Q: What does PBE give for MgZnSiGeO$_6$ (R3)?
A: The volume is 10 Å³ per atom.

Q: What does LDA give for ReSTe (R3m)?
A: The volume is 20 Å³ per atom.
Measurements on ReSTe (F-43m) find a volume of 21.19 Å³/atom (diffraction).

Q: What does rigid-ion Morse (force field) give for anatase titanium dioxide (I4$_1$/amd) (+1.5% shear strain between [100] and [001])?
A: The energy relative to the unstrained cell is 0.595 meV/atom and the shear stress is 1.112 GPa.

Q: What does PBEsol give for In$_2$AlP$_2$As (P3m1)?
A: The computed band gap is 0.4 eV.

Task: estimate the PBEsol result for InGaO$_2$ (P6$_3$/mmc) (on the lattice of InAlO2).
Answer: mean distance to the nearest neighbour 2.019 Å and mean distance from the Ga site to its 6 nearest neighbours 1.960 Å

Task: estimate the LDA result for TiTaRu$_2$ (P4/mmm).
Answer: density of states within about 0.2 eV of the Fermi level 0.783 states/eV per atom and mean Fermi velocity 3.458 10⁵ m/s

Task: estimate the PBE result for C14 TiMn$_2$ (-1.2% biaxial strain in the (0001) plane).
Answer: strain normal to the (0001) plane 1.112 %

Q: What does PBE give for zincblende indium nitride (+1% biaxial strain in the (111) plane)?
A: The lowest optical phonon at the zone centre (negative if imaginary) is 425.3 cm⁻¹.

Q: What does r2SCAN+D3(BJ) give for Sc$_3$AlN$_4$ (Pm) (on the lattice of In3AlN4) (remark: doubtful)?
A: The mean electron mass is 1.45 electron masses.

Q: What does SevenNet-l3i5 (machine-learned potential) give for MoVN$_2$ (Pmm2)?
A: The lowest optical phonon at the zone centre (negative if imaginary) is 143.5 cm⁻¹.

Task: estimate the GFN1-xTB (tight binding) result for wurtzite beryllium telluride (P6$_3$mc) (-3.6% biaxial strain in the (0001) plane).
Answer: volume 20 Å³ per atom

Q: What does MACE-MPA-0 (machine-learned potential) give for Li$_6$CoCl$_8$ Suzuki phase?
A: The energy of formation is -1.7 eV per atom.

Task: estimate the LDA result for Y$_2$Sc$_3$InSb$_6$ (Cm).
Answer: computed band gap 0.0 eV

Q: What does PBE give for Lu$_4$InNbO$_{10}$ (Cc) (remark: doubtful)?
A: The hole mass (harmonic mean over directions) is 7.754 m_e.

Task: estimate the PBEsol result for CSi$_3$ (R3m).
Answer: volume 14 Å³ per atom

Task: estimate the PET-OMat-S (machine-learned potential) result for W$_2$Mo$_2$GeSi$_7$ (P4mm) (-1.2% biaxial strain in the (001) plane).
Answer: energy relative to the unstrained cell 5.666 meV/atom and mean in-plane stress, positive in tension -5.557 GPa

Task: estimate the r2SCAN result for Ag2CuIn3Sn2 (Pm) (remark: doubtful).
Answer: lattice constant c 8.062 Å

Task: estimate the MACE-MPA-0 (machine-learned potential) result for Hf$_3$CN$_2$ (P$\bar{3}$m1) (remark: without LO-TO splitting).
Answer: top optical phonon 510 cm⁻¹

Q: What does r2SCAN give for Mg$_4$ZnCdO$_6$ (Pm) (+0.5% biaxial strain in the (001) plane)?
A: The volume is 10 Å³ per atom.

Q: What does PBE give for AgCu2AuSn2 (I4mm)?
A: The density of states within about 0.2 eV of the Fermi level is 0.332 states/eV per atom.

Q: What does PBEsol give for Y$_5$LuTa$_2$O$_{14}$ (C2/m)?
A: The volume is 13 Å³ per atom.

Task: estimate the LDA result for macedonite (PTO).
Answer: computed band gap 1.6 eV

Q: What does PBEsol give for tungsten trisulfide (Imma) (-1% biaxial strain in the (010) plane)?
A: The longest distance from W to its first shell of neighbours is 2.347 Å and the strain normal to the (010) plane is 0.582 %.

Q: What does PBE+SOC give for rocksalt scandium nitride?
A: The density of states within about 0.2 eV of the Fermi level is 0.021 states/eV per atom, the shear modulus (Hill average) is 156.1 GPa, the Young's modulus (Hill average) is 371.6 GPa, the elastic constant C11 is 388.1 GPa, the elastic constant C12 is 105.7 GPa and the elastic constant C44 is 166.9 GPa.

Q: What does PBEsol give for InNbS$_4$ (I$\bar{4}$)?
A: The elastic constant C13 is 12.66 GPa, the elastic constant C33 is 34.02 GPa, the elastic constant C44 is 11.98 GPa, the Poisson's ratio (Hill average) is 0.219, the longitudinal speed of sound in a polycrystal is 2.735 km/s and the transverse speed of sound in a polycrystal is 1.640 km/s.

Task: estimate the LAK result for Ge2ZnO3 (C2/m).
Answer: energy of formation -1.3 eV per atom

Task: estimate the WC result for Al$_2$CoCu (P4/mmm).
Answer: net moment 0.1 μB per atom

Q: What does r2SCAN give for SnGeS$_2$ (P4/nmm)?
A: The mean electron mass is 0.31 electron masses.

Task: estimate the PBE result for In$_2$Ga$_3$P$_5$ (R3m).
Answer: computed smallest direct gap 0.665 eV
In experiments on Ga0.6In0.4P (alloy, F-43m), the optical gap is 1.85 eV (continuous film 3-3.5 nm thick on GaP(111), ion-implanted and annealed, light absorption edge extrapolation).

Q: What does HSE06@PBE give for SnPtS$_4$ (P2/m) (-1% biaxial strain in the (001) plane)?
A: The computed smallest direct gap is 1.633 eV.

Task: estimate the SevenNet-l3i5 (machine-learned potential) result for BiAlO$_3$ (I4/mcm).
Answer: volume 11 Å³ per atom

Task: estimate the PET-MAD-S 1.6 (machine-learned potential) result for Si$_4$GeSn$_3$ (Cm) (+2% uniaxial strain along [100], other dimensions held).
Answer: energy relative to the unstrained cell 3.697 meV/atom and uniaxial stress, positive in tension 2.257 GPa